Computed values

Calculations on Nb<sub>3</sub>Al<sub>2</sub>Mo<sub>4</sub> (space group No. 164) (ε_[1-100] = -3%, uniaxial) with DFT (PBEsol) yield a volume per atom of 15.9 Å3/atom.
Measurements on SrO (Fm-3m) at ambient pressure find a volume of 17.19 Å³/atom (298 K, diffraction). With MACE-MPA-0+D3(BJ) (machine-learned potential), we obtain for SrO (space group Pm-3m) (at 20 GPa) a volume per atom of 13.1 Å3/atom.
With vdW-DF-cx, we obtain for SrNiIn (space group No. 62) a volume per atom of 22.2 Å3/atom.
With DFT (PBEsol), we obtain for Mg<sub>2</sub>AuCu<sub>3</sub> (space group No. 166) a volume per atom of 15.0 Å3/atom.
Calculations on HfTiV<sub>2</sub>N<sub>4</sub> (space group No. 25) (ε_[001] = +0.8%, uniaxial) with r2SCAN meta-GGA yield a volume per atom of 9.8 Å3/atom.
Calculations on FePt6Cu (space group P4/mmm) with r2SCAN meta-GGA yield a volume per atom of 14.5 Å3/atom.
Calculations on GeO (space group P63mc) with rev-vdW-DF2 yield a volume per atom of 16.2 Å3/atom.
Calculations on Hf3ZrPd4Ge4 (space group Pm) (+1% biaxial strain in the (001) plane) with PET-OMat-S (machine-learned potential) yield a volume per atom of 17.3 Å3/atom.